## La2CCl [R-3m, #166]
DFT (r2SCAN) results
average volume per atom: 23.7 Å3/atom
measured: volume = 23.54 Å³/atom (diffraction)

## half-Heusler MgLiSb
Boltzmann equation in r2SCAN results
average κL (r2SCAN, 300 K): 10.75 W/m-K